First-principles data

Within r2SCAN meta-GGA, LiTlZrF6 [P312] (+1.5% biaxial strain in the (0001) plane) is found to have a volume of 17.3 A^3/atom.

Within DFT (PBEsol), RbK2InCl4 [P2/m] (-1.5% biaxial strain in the (001) plane) is found to have a volume of 31.3 A^3/atom.

Within vdW-DF3-opt2, SnTi2GeO8 [#65] is found to have a volume of 10.7 A^3/atom.

CaO (at a pressure of 4 GPa) was studied in DFT (PBEsol), where its volume equals 13.2 A^3/atom. As measured, CaO (Fm-3m) at ambient pressure has a volume of 13.97 Å³/atom (293 K, diffraction).

Mo2CrSi [#40] was studied in r2SCAN meta-GGA, where its volume equals 13.5 A^3/atom.

Within DFT (PBEsol), Al4InNAs4 [#160] is found to have a volume of 21.1 A^3/atom.

ScPd2Cu [P4/mmm] was studied in DFT-LDA, where its volume equals 14.1 A^3/atom.

Within PET-OMat-S+D3(BJ) (machine-learned potential), karrooite (MgTi2O5) [Cmcm] is found to have a volume of 11.5 A^3/atom. In experiments on it, the volume is 11.37 Å³/atom (diffraction).

Within DFT-LDA, galena (PbS) is found to have a volume of 25.0 A^3/atom. In experiments on PbS (Fm-3m), the volume is 26.06 Å³/atom (250 K, diffraction).

YBaF5 [#123] was studied in PET-MAD-S 1.6 (machine-learned potential), where its volume equals 14.1 A^3/atom.

PdIrCa [#74] was studied in PET-OMAD-S (machine-learned potential), where its volume equals 17.8 A^3/atom.

ZnO [I4/m] was studied in r2SCAN meta-GGA, where its volume equals 14.0 A^3/atom. As measured, ZnO (P63mc) has a volume of 11.90 Å³/atom (293 K, diffraction).

Within r2SCAN meta-GGA, AgNa3Cl3Br [#221] is found to have a volume of 22.8 A^3/atom.

CuMgO2 [#67] (-3% uniaxial deformation along [010]) was studied in r2SCAN meta-GGA, where its volume equals 9.3 A^3/atom.

Within PBEsol+D3(BJ), Cd2ZnBeS4 [#111] is found to have a volume of 19.8 A^3/atom.

Within DFT (PBEsol), BaCa2Br6 [P-31m] (+1.2% uniaxial strain along [0001]) is found to have a volume of 35.8 A^3/atom.

Al2CaAs2 [#166] was studied in PET-OMAD-S (machine-learned potential), where its volume equals 22.9 A^3/atom.

ZnCuPdLa [#160] ((11-20) in-plane biaxial strain of -3.6%) was studied in r2SCAN+D3(BJ)-ATM+SOC, where its volume equals 19.0 A^3/atom.

Within DFT (PBEsol), Al3PAs2 [#119] (at a pressure of 3 GPa) is found to have a volume of 21.3 A^3/atom.

ZnCdMg2Se4 [#115] ((110) in-plane biaxial strain of -1%) was studied in r2SCAN meta-GGA, where its volume equals 25.8 A^3/atom.

hexagonal WC [P-6m2] was studied in DFT-LDA, where its volume equals 10.1 A^3/atom. Measurements on it find a volume of 10.38 Å³/atom (diffraction).

Ag3LiY2Ba2 [#107] (-0.5% uniaxial deformation along [001]) was studied in SOGGA11, where its volume equals 31.1 A^3/atom.

Within r2SCAN meta-GGA, Cu3Mo [#25] is found to have a volume of 12.7 A^3/atom.

Within PET-OMAD-S (machine-learned potential), Al2BAs3 [#119] (at a pressure of 4 GPa) is found to have a volume of 18.8 A^3/atom.